Simulation summary

We ran DFT (LDA) on Cd₆S₂Se₃Te (space group #6) (remark: doubtful: the gap is so narrow that the bands may be crossed or inverted) and found that its theoretical smallest direct gap is 0.124 eV. We ran EV93 on C₇H₈N₄Te (space group #4) and found that its theoretical smallest direct gap is 1.577 eV. When UCs₂O₂Cl₄ (space group #12) ((001) biaxial strain, ε = +2.25%) is calculated with DFT-HSE06, the theoretical smallest direct gap is 4.217 eV. When C₁₈H₁₂N₄ (space group #2) ((001) biaxial strain, ε = +1.5%) is calculated with DD-r2SCANH, the theoretical smallest direct gap is 3.327 eV. We ran rVV10 on C₆H₂B₂Cl₂S₄ (space group #2) and found that its theoretical smallest direct gap is 2.973 eV. Measurements on SnO2 (Pbcn) find a band gap of 3.74 eV (film, optical transmission). When α-PbO2-type SnO2 (space group Pbcn) (-4.5% biaxial strain in the (100) plane, other dimensions held) is calculated with DFT-HSE06, the theoretical smallest direct gap is 4.029 eV, the hole mass (harmonic mean over directions) is 1.467 m_e and the median energy of the optical transitions is 12.17 eV. We ran r2SCAN0 on Mg2Cd2ZnSe5 (space group Imm2) (on the lattice of Mg2Cd2ZnS5) and found that its theoretical smallest direct gap is 3.871 eV and its median energy of the optical transitions is 8.173 eV. When Zn2LaBiO6 (space group R-3) (+1.8% shear strain between [11-20] and [1-100]) is calculated with DFT-PBEsol, the theoretical smallest direct gap is 1.686 eV. We ran HSE06@PBE on ZrHf₂GeO₈ (space group #121) and found that its theoretical smallest direct gap is 6.459 eV. When Al₂B₂N₃As (space group #44) is calculated with DFT-r2SCAN, the theoretical smallest direct gap is 1.660 eV. When GeS2 (space group I-42d) (+2% biaxial strain in the (100) plane, other dimensions held) is calculated with DD-RSH-CAM, the theoretical smallest direct gap is 4.516 eV. When Ga₄AlNP₄ (space group #160) ((0001) biaxial strain, ε = -3%) is calculated with HISS, the theoretical smallest direct gap is 1.211 eV.